Simulation summary

orthorhombic BaCaCdAs₂ (Cmc2₁) / PET-MAD-S 1.6 (machine-learned potential) / volume per atom 28.4 Å³ per atom
TlAsF6 (R-3), +3% biaxial strain in the (11-20) plane / r2SCAN / volume per atom 15.8 Å³ per atom
tetragonal ZrNb₃C₄ (I4/mmm) / r2SCAN / volume per atom 11.7 Å³ per atom
tetragonal CdMgSSe (P-4m2) / PBEsol / volume per atom 25.3 Å³ per atom
monoclinic ZnN₂F₂ (C2/m), at p = 0.5 GPa / r2SCAN+D3(BJ) / volume per atom 13.4 Å³ per atom
orthorhombic ZrMoS₄ (Pmmn) / optB88-vdW / volume per atom 20.1 Å³ per atom
orthorhombic SnSe (Fmm2), at p = 1 GPa / LDA / volume per atom 25.9 Å³ per atom [expt.: SnSe (Fm-3m) at ambient pressure: volume 27.27 Å³/atom (diffraction)]
LaRuRh (Imma) / r2SCAN / volume per atom 18.9 Å³ per atom
LiPF6 (Fm-3m) / r2SCAN / volume per atom 11.9 Å³ per atom
trigonal MgCd₅Se₄Te₂ (P3m1) / r2SCAN / volume per atom 30.5 Å³ per atom
cubic VMn₂Si (Fm-3m), at p = 7.5 GPa / PBEsol / volume per atom 10.7 Å³ per atom
AlN (R3m), at 5 GPa / PET-MAD-S 1.6 (machine-learned potential) / volume per atom 10.2 Å³ per atom [expt.: AlN (P63mc) at ambient pressure: volume 10.43 Å³/atom (diffraction)]